Cd₂ZnSTe₂ in Imm2, #44, -1% biaxial strain in the (001) plane / PBE+D3 / theoretical band gap 0.5 eV
cubic Ba2BiTaO6 in Fm-3m / PBEsol / theoretical band gap 2.5 eV [measured: Ba2BiTaO6 (R-3): band gap 3.2 eV (film, 40 nm, optical absorption)]
rock-salt SrTe in Fm-3m / GW (G₀W₀@PBEsol) / theoretical band gap 2.7 eV [measured: smallest direct gap 3.6 eV (optical spectroscopy)]
HfZrN₂ in P4/mmm, #123, -1% uniaxial strain along [100] / PBEsol / theoretical band gap 0.0 eV
PbTiO₃ in Pm3̄m, #221, at 5 GPa / revTPSS / theoretical band gap 1.6 eV
Cs₂SnBr₃I₃ in Fmm2, #42, -1.2% biaxial strain in the (100) plane / HSE06@PBE / theoretical band gap 1.3 eV [measured: unstrained Cs2SnBr3I3 (cubic, Fm-3m): band gap 1.43 eV]
Zr2SiGeO8 in Imm2 / PBEsol / theoretical band gap 2.3 eV
CuCo₄AlSe₈ in F4̄3m, #216 / PBEsol / theoretical band gap 0.2 eV
GeSiO₄ in P2₁, #4, -1.6% biaxial strain in the (001) plane / HSE06@PBE / theoretical band gap 6.1 eV
C15 LaMg₂ / r2SCAN / theoretical band gap 0.0 eV [measured: band gap 0 eV (C15, a metal, no gap)]
Sn₂SSe in Pmn2₁, #31, at 6 GPa / LDA / theoretical band gap 0.4 eV
α-CaH₂ / LAK / theoretical band gap 3.7 eV
O3-type NaCrS2 in R-3m / PBEsol / theoretical band gap 0.9 eV
BaSr7Zn4S12 in Pm / PBE / theoretical band gap 2.4 eV
berlinite AlPO₄ / mBJ / theoretical band gap 8.5 eV [measured: AlPO4 (phase not stated): optical gap 8.1 eV]
Li₂AuAl₃O₆ in C2/m, #12 / r2SCAN / theoretical band gap 2.7 eV
GaAl2P3 in P3m1 / HSE06 / theoretical band gap 2.2 eV
2H-AlCuO₂ in P6₃/mmc, #194 / vdW-DF / theoretical band gap 1.8 eV
WSnSe₄ in P6̄m2, #187 / HSE06 / theoretical band gap 0.0 eV
Ru3Ga in I4/mmm, on the lattice of Mn3Ga / LDA / theoretical band gap 0.0 eV
TiNbRu4Al2 in R-3m, -0.5% biaxial strain in the (0001) plane / LDA / theoretical band gap 0.0 eV
NiCoIn in P6₃/mmc, #194, at 12 GPa / PBE / theoretical band gap 0.0 eV
Ba₂TiSnO₆ in P4/mmm, #123, +3% biaxial strain in the (001) plane / RPBE / theoretical band gap 1.6 eV
Ga3P2N, sheet / HSE03 / theoretical band gap 2.1 eV